An isolated sheet of GaGe$_{2}$SbS$_{5}$ was studied in DFT (r2SCAN), where its formation energy equals -0.30 eV per atom.
Within LAK, AlRuY$_{2}$O$_{6}$ [Fm-3m] is found to have a density of states within about 0.2 eV of the Fermi level of 0.274 states/eV per atom, a spin polarisation near the Fermi level of -99.51 % and a largest spin moment on one atom of 0.767 μB.
hexagonal gadolinium sesquioxide [P-3m1] (-4.5% [1-100] uniaxial strain) was studied in SevenNet-0 (machine-learned potential), where its volume equals 14.4 Å³ per atom. When unstrained Gd2O3 (Ia-3) is measured, the volume is 15.80 Å³/atom (293 K, diffraction).
Ba$_{3}$N [P6$_{3}$/mcm] (+1% [0001] uniaxial strain) was studied in PBE+D3, where its volume equals 45.1 Å³ per atom.